Computed values

compound; symmetry; system; theory; remark; result; experimental value
RuSi₃O₈; Immm, No. 71; -; MS2; -; largest on-site spin moment 1.430 Bohr magnetons; -
TaSn₃Se₈; P2/m, No. 10; -; LDA; doubtful: it includes the strain energy of another functional's geometry; ΔEf -0.44 eV/atom; -
VTeS; P2/m, No. 10; alternating spin-up and spin-down (001) planes; HISS; -; net spin moment 0.00 μB/atom; -
Si₇C₅Ge₂; R3m, No. 160; -; r²SCAN; -; DOS within ~0.4 eV of EF 0.171 states/eV per atom; -
perovskite KMgF3; Pm-3m; -; GGA-PBEsol; -; calculated electronic band gap 7.11 eV; -
Ba4NiBiO8; Cmmm; -; PBEsol+DMFT; -; "largest paramagnetic-state d-shell local moment at long times 0.566 Bohr magnetons; largest instantaneous d-shell moment m_inst 1.305 Bohr magnetons; quasiparticle mass enhancement 2.180"; -
NiHf; R3̄m, No. 166; -; HSE; doubtful: it includes the strain energy of another functional's geometry; structural energy difference relative to the P31m form 261.2 meV atom⁻¹; -
LiNbIrAl; F4̄3m, No. 216; -; vdW-DF-C09; -; ΔEf -0.64 eV/atom; -
Ti4Mn3Rh; P4/mmm; -; r²SCAN; -; "lattice constant a 2.987 Å; c lattice constant 12.03 Å; density ρ 7.103 g/cm3; ⟨dNN⟩ 2.565 Å; shortest Mn–neighbor distance in the first coordination shell 2.528 Å; largest Mn–ligand distance in the first coordination shell 2.595 Å"; -
ZrCoSn; P6̄2m, No. 189; -; PET-OMat-S (machine-learned potential); -; cell volume per atom 17.7 Å³ per atom; volume 17.48 Å³/atom (diffraction)
Hf₅Ag₃; P4/mmm, No. 123; -; PET-OMat-S (machine-learned potential); -; "single-crystal elastic constant C44 60.41 GPa; Hill-averaged Poisson ratio 0.315; longitudinal acoustic velocity (polycrystalline average) 3.706 km/s; vt (polycrystal) 1.925 km/s; Debye temperature (elastic) 234.5 K"; -
C₈H₁₂O₄; P1̄, No. 2; at a pressure of 8 GPa; DD-r2SCANH; -; calculated lowest direct bandgap 6.678 eV; -
carbon tetrafluoride (CF₄); Cmc2₁, No. 36; -; r2SCANh; -; calculated lowest direct bandgap 11.42 eV; -
MnAg2; C2/m; -; GGA-PBEsol; -; "DOS within ~0.2 eV of EF 0.558 states/eV per atom; largest on-site spin moment 3.777 Bohr magnetons"; -
C₂H₄N₄; P2₁/c, No. 14; at a pressure of 1.5 GPa; evGW0@PBEsol; -; calculated lowest direct bandgap 8.080 eV; -
Cd4SSe3; Pmm2; -; BLYP+D3(BJ); -; "vt (polycrystal) 1.428 km/s; Debye temperature (elastic) 159.8 K"; -